orthorhombic Co3NiSi8 [Cmmm], ε_[010] = +1%, uniaxial by GFN1-xTB (tight binding) -> E_strain 0.254 meV/atom, uniaxial stress (+ tensile, − compressive) 0.584 GPa
AlPS4, two-dimensional crystal by PET-OMat-S (machine-learned potential) -> formation energy from the elements -0.57 eV/atom
orthorhombic ScTaO4 [Cmmm] by SevenNet-0 (machine-learned potential) -> cell volume per atom 12.2 A^3/atom
cubic TiGeO4 [F-43m], at p = 4.5 GPa by BLYP -> lowest q = 0 optical phonon frequency ν_opt (minus sign if imaginary) -142.7 cm^-1
hexagonal Mn4InO8 [P63mc] by PBE+U -> highest spin moment of any atom 4.530 μ_B
MgCd2ZnO4 [Pmmm] by GGA-PBE -> cell volume per atom 12.1 A^3/atom
monoclinic Li4AgF5 [C2/m] by GGA-PBE (remark: doubtful) -> hole effective mass (harmonic mean over directions) 8.617 m0
InAlO3 [I4/mcm] by vdW-DF -> calculated electronic band gap 0.84 eV
SnMoS2Se2 [P3m1] by WC -> DOS within ~0.2 eV of E_F 0.260 states/eV per atom
Al4Se3S [P-6m2] by HSE06@PBE -> calculated electronic band gap 1.87 eV
4H-ZnS [P63mc] by GGA-PBEsol -> length of lattice vector a 3.785 Å, c-axis length 12.39 Å, density 4.210 g/cm^3, avg. NN distance r_NN 2.319 Å, minimum distance from S to its nearest neighbors 2.318 Å, longest S bond length in the first coordination shell 2.324 Å [observed: a = 3.814, c = 12.46 Å (4H); ZnS (phase not stated): density 4.06 g/cm³ (single crystal, synthetic)]
monoclinic SbNiO2F2 [C2/c] by PBE+U -> highest spin moment of any atom 1.820 μ_B
calcite LuBO3 [R-3c], +2% biaxial strain in the (0001) plane, other dimensions held by PBE+D3(BJ) -> m_e* 0.45 m0
Li2CuW2O8 [P-1], -3% uniaxial strain along [100] by revPBE -> m_e* 1.07 m0
WMoN2 [P3m1] by r²SCAN -> length of lattice vector a 2.848 Å, c-axis length 23.02 Å, density 12.64 g/cm^3, avg. NN distance r_NN 2.158 Å, minimum distance from W to its nearest neighbors 2.125 Å, longest W bond length in the first coordination shell 2.259 Å
L12 ScIn3, ε_[111] = -1.2%, uniaxial by GGA-PBEsol -> lowest q = 0 optical phonon frequency ν_opt (minus sign if imaginary) 90.60 cm^-1
WC-type VN, ε_[1-100] = +3%, uniaxial by GGA-PBEsol -> length of lattice vector a 2.769 Å, c-axis length 2.614 Å, density 6.333 g/cm^3, avg. NN distance r_NN 2.045 Å, minimum distance from V to its nearest neighbors 2.045 Å, longest V bond length in the first coordination shell 2.071 Å [observed: unstrained VN (B1 rock-salt, Fm-3m): density 6.04 g/cm³ (directly measured, not X-ray)]
tetragonal MoPdGe [P4/nmm] by rev-vdW-DF2 -> DOS within ~0.2 eV of E_F 0.639 states/eV per atom
rhombohedral La5LuO9 [R3] by rSCAN (remark: doubtful: it includes the strain energy of another functional's geometry) -> formation energy from the elements -3.75 eV/atom
HfSi5C6 [P3m1] by optB88-vdW (remark: doubtful: it includes the strain energy of another functional's geometry) -> formation energy from the elements -0.25 eV/atom
monoclinic CoNi2GeSi2 [Pm], +1.5% equibiaxial strain in (001) by GGA-PBEsol -> length of lattice vector a 4.799 Å, unit cell dimension b 3.251 Å, c-axis length 9.055 Å, density 7.174 g/cm^3, avg. NN distance r_NN 2.344 Å, minimum distance from Ge to its nearest neighbors 2.372 Å
monoclinic SnSiSe4 [C2] by r²SCAN -> hole effective mass (harmonic mean over directions) 1.041 m0
Sc3Si2N3O4 [I-4m2], at 10 GPa by TPSS -> calculated minimum vertical band gap 2.359 eV
orthorhombic PHF2 [P212121], -2% equibiaxial strain in (001) by r2SCAN+D3(BJ) -> hole effective mass (harmonic mean over directions) 1.017 m0, E_strain 2.065 meV/atom, mean in-plane normal stress in the tension-positive convention -0.754 GPa
hexagonal Ga2AlSb3 [P63mc] by PBE+D4 -> formation energy from the elements -0.09 eV/atom
Ga2AlBAs4 [Pm], +0.75% uniaxial strain along [100] by GGA-PBE -> calculated minimum vertical band gap 0.585 eV
double perovskite LiLa2TaO6, +1% equibiaxial strain in (001) by GGA-PBEsol -> length of lattice vector a 5.640 Å, unit cell dimension b 5.817 Å, c-axis length 9.619 Å, density 7.261 g/cm^3, avg. NN distance r_NN 2.080 Å, minimum distance from O to its nearest neighbors 1.987 Å [observed: LiLa2TaO6 (P21/c): a = 5.621, b = 5.776 Å (powder X-ray diffraction, on the paper's own axes)]
trigonal Bi2TeSe [P3m1], +1% equibiaxial strain in (0001) by HSE06@PBE (remark: doubtful: the step to a band edge, which was taken from another method's bands, may not hold here) -> calculated electronic band gap 0.36 eV
t-HfO2, ε_[100] = +0.8%, uniaxial by GGA-PBEsol -> lowest q = 0 optical phonon frequency ν_opt (minus sign if imaginary) 44.00 cm^-1, average high-frequency dielectric constant 5.181, long-wavelength refractive index n_∞ averaged over polarisation directions 2.276 [observed: unstrained HfO2 (phase not stated): electronic permittivity 4 (refractive index squared), refractive index 1.95 (infrared)]
B2PN, two-dimensional crystal, in-plane strain: -3%, biaxial by AM05 -> E_strain 53.55 meV/atom, mean in-plane 2D stress (positive = tensile) -8.490 N/m
trigonal In3P2As [P3m1] by r2SCAN+rVV10 -> K_0 68 GPa
2H-WS2 by LDA -> calculated minimum vertical band gap 1.778 eV [observed: smallest direct gap 2.0 eV (300 K, A exciton transition energy, exciton binding not added)]